K2Ce(NO3)6 (P21/c): theory against experiment

Volume. Calculations give 13.05 Å³/atom with r2SCAN meta-GGA. Measurements give 12.98 Å³/atom (293 K, diffraction).